DFT results

- CsRbPt3S4 (Cmcm, orthorhombic): MACE-MPA-0+D3(BJ) (machine-learned potential) formation energy -0.78 eV per atom
- InWAs3 (R-3c): PET-MAD-S 1.6 (machine-learned potential) formation energy 0.15 eV per atom
- ordered Mg0.25Cd0.25Zn0.5Te (Pm, monoclinic): DFT (LDA) (remark: doubtful: it includes the strain energy of another functional's geometry) formation energy -0.47 eV per atom
- Pt5GaP (P4/mmm): DFT-PBE formation energy -0.46 eV per atom
- PtNi3Ge4 (Pm, monoclinic): DFT-r2SCAN (remark: doubtful: it includes the strain energy of another functional's geometry) formation energy -0.32 eV per atom
- Hg4SSe3 (Cm): DFT-PBE (remark: doubtful: it includes the strain energy of another functional's geometry) formation energy -0.18 eV per atom
- Gd4Rh7Sb6 (Im-3m): PBE+U formation energy -0.84 eV per atom
- Ag2Bi (R-3m, rhombohedral): DFT-PBE (remark: doubtful: it includes the strain energy of another functional's geometry) formation energy 0.17 eV per atom
- ordered SnHf0.5Ti0.5O3 (I4mm, tetragonal): SevenNet-0 (machine-learned potential) formation energy -2.43 eV per atom
- SnSiC2 (P3m1), P3m1 order with 12% unlike pairs: RPBE (remark: doubtful: it includes the strain energy of another functional's geometry) formation energy 0.44 eV per atom
- AuScTe2 (P4/mmm, tetragonal): DFT-PBE formation energy -0.44 eV per atom
- WMo2Si6 (C222, orthorhombic): rSCAN formation energy -0.37 eV per atom
- AgInSSe (R3m, rhombohedral): DFT-PBEsol formation energy -0.35 eV per atom
- hexagonal WO3 (P6/mmm): revPBE (remark: doubtful: it includes the strain energy of another functional's geometry) formation energy -1.97 eV per atom [measured: WO3 (P21/c): formation enthalpy = -842.9 kJ/mol]
- tetragonal perovskite PTO: DFT-PBE (remark: doubtful: it includes the strain energy of another functional's geometry) formation energy -2.27 eV per atom [measured: formation enthalpy = -1198.7 kJ/mol (macedonite, 298.15 K)]
- La2LuAlO6 (C2/m, monoclinic): SevenNet-0 (machine-learned potential) formation energy -3.43 eV per atom
- TiHf2TaSi4 (Pmmm, orthorhombic): DFT-PBE (remark: doubtful: it includes the strain energy of another functional's geometry) formation energy -0.40 eV per atom
- Hf2Si4CGe5 (P3m1, trigonal): revPBE (remark: doubtful: it includes the strain energy of another functional's geometry) formation energy 0.34 eV per atom
- ordered Ta0.75Nb0.25C (Pmmm, orthorhombic): PET-MAD-S 1.6 (machine-learned potential) formation energy -0.73 eV per atom
- MnAgGe (I4/mmm): PET-OMat-S (machine-learned potential) formation energy 0.16 eV per atom
- ordered CdS0.8Se0.2 (I-4m2, tetragonal): PET-OMAD-S (machine-learned potential) formation energy -0.62 eV per atom
- K4Mn3ZnF12 (Im-3m, cubic): PBE+U formation energy -2.98 eV per atom
- GeBiSbS4 (R3m, rhombohedral): DFT (LDA) formation energy -0.32 eV per atom
- HfGeSi4O12 (C2, monoclinic): DFT-PBEsol formation energy -2.75 eV per atom
- Ti2GaAl (Pmmm): PET-OMAD-S (machine-learned potential) formation energy -0.47 eV per atom
- Cr4OTe3Cl4 (Pmm2): rev-vdW-DF2 formation energy -0.69 eV per atom
- Cu3CoN (R3m, rhombohedral): revTPSS (remark: doubtful: it includes the strain energy of another functional's geometry) formation energy 0.57 eV per atom
- TeMoO6 (P4/mmm, tetragonal): DFT-PBE formation energy -1.26 eV per atom
- ScCoGa5 (P4/mmm): DFT-PBE formation energy -0.44 eV per atom
- Li2VCrO4 (C2/c, monoclinic): PBE+U formation energy -2.44 eV per atom
- KTlI2 (P-3m1, trigonal): DFT-r2SCAN formation energy -1.33 eV per atom
- Ti6GaBSb (P-6, hexagonal): SevenNet-0 (machine-learned potential) formation energy -0.56 eV per atom